Simulation summary

We ran r²SCAN on V2Pd3Au3 (space group Fmmm) and found that its magnetic moment is 0.66 μB/atom.

When GaNbF8 (space group Amm2) (on the lattice of InNbF8) is calculated with HSE06+D3, the strong-absorption edge at α = 10 × 10⁴ cm⁻¹ is 7.060 eV, the spectral reflectance at 589 nm is 4.487 %, the refractive index at 589 nm is 1.538, the k (589 nm) is 0.000, the refractive index at 193 nm is 1.748 and the k (193 nm) is 0.093.

We ran HSE on CaSe2 (space group Pna2_1) and found that its me* is 0.52 m_e.

When MgAgGaSe3 (space group Cm) is calculated with r²SCAN, the directionally averaged hole effective mass (harmonic mean) is 0.862 m_e, the Voigt–Reuss–Hill shear modulus is 16.20 GPa, the Hill-averaged Young's modulus is 44.17 GPa, the Hill-averaged Poisson ratio is 0.363 and the vL (polycrystal) is 3.966 km s⁻¹.

We ran r²SCAN on AuCu3-type PuAl3 (remark: not the ground state; doubtful) and found that its N(E) within ~0.2 eV of EF is 1.281 states/eV per atom, its spin polarisation near the Fermi level is 69.33 % and its largest atomic spin magnetic moment is 4.847 μB.

We ran HSE on MgV2O4 (space group Cmcm) (remark: not the ground state; doubtful) and found that its calculated energy gap is 1.96 eV.

When Co2MnGa (space group P4/mmm) (started as P4/mmm (form 1)) is calculated with LDA, the N(E) within ~0.2 eV of EF is 0.689 states/eV per atom, the ⟨vF⟩ is 2.353 10⁵ m/s, the spin polarisation near the Fermi level is 80.68 % and the largest atomic spin magnetic moment is 2.433 μB. Measurements on Co2MnGa (L21, Fm-3m) find an ordered moment of 3 μB (for Mn).

We ran r²SCAN on barium metastannate (BaSnO3) (space group R-3m) and found that its Voigt–Reuss–Hill shear modulus is 41.10 GPa, its Hill-averaged Young's modulus is 109.1 GPa, its elastic stiffness constant C11 is 178.1 GPa, its elastic stiffness constant C12 is 61.82 GPa and its elastic stiffness constant C13 is 59.30 GPa. In experiments on BaSnO3 (Pm-3m), the shear modulus is 99.9 GPa (polycrystal, 95% dense, ultrasonic pulse-echo). In experiments on BaSnO3 (cubic, Pm-3m), the Young's modulus is 244 GPa (ceramic).